Computed values

PBE+U run on pyrochlore FeF3 finished: theoretical least direct gap = 2.86 eV
r2SCAN+rVV10 run on As2O3 (#43) finished: theoretical least direct gap = 3.81 eV [experiment: As2O3 (monoclinic, P21/c): band gap 4.0 eV]
HSE06 run on GeO2 (#119) finished: theoretical least direct gap = 5.78 eV, density = 3.29 g/cm³, energy above competing phases = 20 meV/atom [experiment: GeO2 (rutile structure, P42/mnm): density 6.279 g/cm³ (298 K); GeO2 (rutile, P42/mnm): band gap 4.68 eV (10 K, optical absorption)]
vdW-DF-cx run on PbBr2 (Fm-3m) finished: theoretical least direct gap = 2.84 eV [experiment: PbBr2 (Pnma): optical gap 3.97 eV (8 K, polarized reflectance)]
r2SCAN+U run on Yb2Be2NiSi2O10 (#14) finished: theoretical least direct gap = 0.45 eV
HSEsol run on Zn3Al2Te6 (#8) finished: theoretical least direct gap = 2.42 eV, density = 5.21 g/cm³
HSE06 run on SnP2S6 (#146) finished: theoretical least direct gap = 2.22 eV
r2SCAN run on RuIn3 (#136) finished: theoretical least direct gap = 0.77 eV
r2SCAN run on K4BaO3 (#8) finished: theoretical least direct gap = 2.10 eV
HSE06 run on pyrite PtP2 finished: theoretical least direct gap = 2.12 eV
HSE06 run on Zn4BeTe5 (#82) finished: theoretical least direct gap = 2.72 eV
HSE06 run on KCuO (Cmcm) finished: theoretical least direct gap = 2.39 eV